Calculated properties

- Cs2SnBr2I4 (I4/mmm), (101) surface, 6.8 Å film: DFT-PBE computed smallest direct gap 0.843 eV [expt.: Cs2SnBr2I4 (alloy, Fm-3m): band gap = 1.4 eV (film, from diffuse reflectance spectra)]
- PbSnBr4 (C2/m, no. 12): WC (remark: doubtful: it includes the strain energy of another functional's geometry) formation energy -1.01 eV per atom
- Al6As4SbP (Cm), (010) surface, 12.3 Å film: HSE06@PBE ionization potential 5.56 eV
- Ba2HfO4(001) surface (I4/mmm, no. 139), 13.6 Å thick film: HSE06@PBE computed band gap 4.05 eV
- D019 MgCd3, Hg incorporated on the Cd sublattice (Hg_Cd), site fraction 1/18: AM05 (remark: doubtful: it includes the strain energy of another functional's geometry) substitution energy -0.25 eV
- 8H-zinc sulfide: DFT-r2SCAN computed widest gap near the Fermi level 2.736 eV, computed gap between filled and empty levels 2.736 eV [expt.: band gap = 3.83 eV (8H)]
- In3GaSe3S (P3m1), Hg substituting for Ga, under -1.6% of biaxial strain in the (0001) plane (on the ordered crystal's own axes), 1 in 4: PET-OMat-S+D3(BJ) (machine-learned potential) substitution energy 1.04 eV
- Cu2TlSe2 (I4/mmm), (101) surface, 11.0 Å film: DFT-PBEsol surface energy 0.40 J/m²